{"formula": "HfZrTi2O8", "sg": "Pmmm, #47", "case": "+2% equibiaxial strain in (001)", "xc": "GGA-PBE", "average volume per atom [Å3/atom]": 12}
{"formula": "AgH4GaO4", "sg": "P2/m, #10", "xc": "LAK", "remark": "doubtful: it includes the strain energy of another functional's geometry", "ΔHf [eV atom⁻¹]": -1.2}
{"formula": "InGaAlAs3", "sg": "P3m1, #156", "xc": "r²SCAN+D3(BJ)", "hole effective mass (harmonic mean over directions) [m₀]": 0.141}
{"formula": "Co2RuPdSi8", "sg": "Pmm2, #25", "xc": "r²SCAN", "near-Fermi-level density of states (DOS, window half-width ≈ 0.4 eV) [states/eV per atom]": 0.343}
{"formula": "Sc3BAlN5", "sg": "Cm, #8", "xc": "PET-OMAD-S (machine-learned potential)", "ΔHf [eV atom⁻¹]": -1.4}
{"formula": "IrPt7", "sg": "Cmmm, #65", "case": "-1% equibiaxial strain in (001)", "xc": "GGA-PBE", "near-Fermi-level density of states (DOS, window half-width ≈ 0.2 eV) [states/eV per atom]": 1.605}
{"formula": "Fe2CoB", "sg": "I-4, #82", "xc": "GGA-PBE", "average volume per atom [Å3/atom]": 10}
{"formula": "MgHgTe2", "sg": "P3m1, #156", "xc": "GGA-PBEsol", "remark": "doubtful", "lowest Γ-point phonon frequency excluding acoustic modes (imaginary reported as negative) [cm⁻¹]": 28.11}
{"formula": "LaAs2FeO6", "sg": "R3m, #160", "xc": "PET-OMat-S (machine-learned potential)", "compression modulus [GPa]": 68}
{"formula": "zinc-blende GaAs", "sg": "F-43m", "case": "-1% biaxial strain in the (110) plane", "experimental value": "unstrained GaAs (F-43m): volume 22.59 Å³/atom (diffraction)", "xc": "CHGNet 0.3.0 (machine-learned potential)", "average volume per atom [Å3/atom]": 23}
{"formula": "SnGeS4", "case": "ultrathin sheet, -2% in-plane uniaxial strain perpendicular to the shortest lattice vector", "xc": "MS2", "EA [eV]": 5.6}
{"formula": "Ca2LaRuO6", "sg": "R-3, #148", "xc": "r²SCAN", "electron effective mass [m₀]": 1.00}
{"formula": "chalcopyrite ZnSnP2", "sg": "I-42d, #122", "xc": "RPBE", "hole effective mass (harmonic mean over directions) [m₀]": 0.169}
{"formula": "Pd6Ge2Si", "sg": "P-6, #174", "xc": "r²SCAN", "remark": "doubtful: it includes the strain energy of another functional's geometry", "ΔHf [eV atom⁻¹]": -0.6}
{"formula": "SnPb3Se2Te2", "sg": "C2/m, #12", "xc": "PET-OMAD-S (machine-learned potential)", "lowest Γ-point phonon frequency excluding acoustic modes (imaginary reported as negative) [cm⁻¹]": 18.95}
{"formula": "R8 Si", "sg": "R-3, #148", "xc": "r²SCAN", "lowest Γ-point phonon frequency excluding acoustic modes (imaginary reported as negative) [cm⁻¹]": 152.0}
{"formula": "Cs2LiGaCl6", "sg": "P4/mmm", "xc": "GGA-PBEsol", "electron effective mass [m₀]": 0.63}
{"formula": "Ti4S7Te", "sg": "Pm", "case": "+1% biaxial strain in the (001) plane", "xc": "PBE+D3(BJ)", "energy difference ΔE with respect to the unstrained lattice [meV per atom]": 1.689, "direction-averaged in-plane stress σip (positive for tension) [GPa]": 1.524}
{"formula": "Mg4GeSiO8", "sg": "F-43m", "xc": "SCAN", "ΔHf [eV atom⁻¹]": -2.9}
{"formula": "YLuTa2O8", "sg": "P2, #3", "case": "+3% uniaxial strain parallel to [100]", "xc": "GGA-PBE", "average volume per atom [Å3/atom]": 13}
{"formula": "ZnSiN2", "sg": "R3m", "case": "-0.8% biaxial strain in the (0001) plane", "xc": "PET-MAD-S 1.6+D3(BJ) (machine-learned potential)", "energy difference ΔE with respect to the unstrained lattice [meV per atom]": 1.766, "direction-averaged in-plane stress σip (positive for tension) [GPa]": -3.457}
{"formula": "NbW2MoSe8", "sg": "Pmm2", "case": "-1% uniaxial strain along [001]", "xc": "LDA", "remark": "doubtful: the average over energy may be far from the value at the Fermi level itself, and can even change the other way", "near-Fermi-level density of states (DOS, window half-width ≈ 0.4 eV) [states/eV per atom]": 0.271}
{"formula": "InGaAlN3", "sg": "P3m1, #156", "xc": "GGA-PBEsol", "electron effective mass [m₀]": 0.13}
{"formula": "Cd2TeSe", "sg": "Cm, #8", "case": "+3% uniaxial strain parallel to [010]", "xc": "r²SCAN+D3(BJ)", "electron effective mass [m₀]": 0.09}
{"formula": "Li8Cu3Cr2O10", "sg": "P1, #1", "xc": "PBE+U", "total magnetic moment per atom [μ_B/atom]": 0.0}
{"formula": "WReS2Te2", "sg": "Pm, #6", "xc": "LDA", "near-Fermi-level density of states (DOS, window half-width ≈ 0.4 eV) [states/eV per atom]": 0.373}
{"formula": "Ni5Pd3", "sg": "I4/mmm, #139", "case": "+1% equibiaxial strain in (001)", "xc": "MEAM (force field)", "average volume per atom [Å3/atom]": 13}
{"formula": "Rb2VF5", "sg": "Cmcm", "xc": "PBE+U", "average volume per atom [Å3/atom]": 19}
{"formula": "wurtzite SiGe", "sg": "P63mc", "case": "+1.2% biaxial strain in the (0001) plane", "xc": "GFN1-xTB (tight binding)", "energy difference ΔE with respect to the unstrained lattice [meV per atom]": 3.293, "direction-averaged in-plane stress σip (positive for tension) [GPa]": 1.863}
{"formula": "MgPbO2", "case": "ultrathin sheet, biaxial strain ε∥ = +2%", "xc": "GGA-PBEsol", "calculated electronic band gap [eV]": 1.8}
{"formula": "CsNC", "sg": "Amm2, #38", "xc": "r²SCAN+D4", "electron effective mass [m₀]": 0.68}
{"formula": "InGaAl6N8", "sg": "C2/m, #12", "xc": "HSE06@PBE", "calculated minimum direct energy gap [eV]": 4.421}